| Formula | Symmetry | System | Theory | Remark | Result | measured |
|---|---|---|---|---|---|---|
| rock-salt CaO | Fm-3m, cubic | +2.4% biaxial strain in the (001) plane | PBEsol | - | harmonic average of the effective mass of holes over crystal directions 0.830 m_e; energy difference ΔE with respect to the unstrained lattice 10.87 meV atom⁻¹; mean in-plane stress (negative in compression) 5.270 GPa | - |
| 3R-CuScO2 | - | - | PBEsol | doubtful | harmonic average of the effective mass of holes over crystal directions 0.901 m_e | - |
| Ba2CuO2I | R-3m, rhombohedral | - | LDA | doubtful | harmonic average of the effective mass of holes over crystal directions 4.626 m_e | - |
| FeAs2 | Pnnm, orthorhombic | +3% uniaxial strain along [100] | r²SCAN | doubtful | harmonic average of the effective mass of holes over crystal directions 0.690 m_e | - |
| rutile GeO2 | P42/mnm, tetragonal | at 1.5 GPa | PBEsol | - | harmonic average of the effective mass of holes over crystal directions 1.266 m_e; Hill shear modulus 132.2 GPa; E_Hill 334.5 GPa; stiffness matrix element C11 297.5 GPa; stiffness matrix element C12 183.7 GPa | GeO2 (rutile structure, P42/mnm) at ambient pressure: C11 = 337.2 GPa (298 K), C12 = 188.2 GPa (298 K); GeO2 (tetragonal, P42/mnm) at ambient pressure: shear modulus = 150 GPa (isotropic average), Young's modulus = 378 GPa (isotropic average) |
| wurtzite InP | P63mc, hexagonal | - | rSCAN | - | harmonic average of the effective mass of holes over crystal directions 0.202 m_e | InP (P63mc): hole mass = 0.81 m_e (nanostructure, along c, magneto-photoluminescence up to 29 T) |
| B3 AlP | - | at 0.5 GPa | LDA | - | harmonic average of the effective mass of holes over crystal directions 0.348 m_e | - |
| rutile SnO2 | - | +1.5% biaxial strain in the (001) plane | LDA (VWN) | - | harmonic average of the effective mass of holes over crystal directions 1.415 m_e | - |
| zinc-blende AlAs | F-43m | -0.8% biaxial strain in the (110) plane | PBE+D4 | - | harmonic average of the effective mass of holes over crystal directions 0.245 m_e; energy difference ΔE with respect to the unstrained lattice 1.416 meV atom⁻¹; mean in-plane stress (negative in compression) -1.223 GPa | - |
| GaAl3As4 | P-43m | - | r²SCAN | - | harmonic average of the effective mass of holes over crystal directions 0.232 m_e | - |
| zinc-blende BP | - | +1.5% biaxial strain in the (110) plane | PBE | - | harmonic average of the effective mass of holes over crystal directions 0.286 m_e; energy difference ΔE with respect to the unstrained lattice 6.278 meV atom⁻¹; mean in-plane stress (negative in compression) 6.089 GPa | - |
| BaCu2Se2 | I4/mmm, tetragonal | - | PBE | - | harmonic average of the effective mass of holes over crystal directions 0.292 m_e | - |
| Al2GaP2As | I-4m2, tetragonal | - | LDA | - | harmonic average of the effective mass of holes over crystal directions 0.250 m_e | - |
| O3-NaScO2 | - | -1% biaxial strain in the (0001) plane | r²SCAN | - | harmonic average of the effective mass of holes over crystal directions 1.030 m_e; energy difference ΔE with respect to the unstrained lattice 2.666 meV atom⁻¹; mean in-plane stress (negative in compression) -3.518 GPa | - |
| cubic ZnS | - | - | PBEsol | - | harmonic average of the effective mass of holes over crystal directions 0.354 m_e | hole mass = 0.59 m_e (zincblende, 300 K) |
| NaScSe2 | R-3m, rhombohedral | - | PBEsol | - | harmonic average of the effective mass of holes over crystal directions 0.354 m_e; Hill shear modulus 29.67 GPa; E_Hill 73.46 GPa; stiffness matrix element C11 99.84 GPa; stiffness matrix element C12 26.77 GPa | - |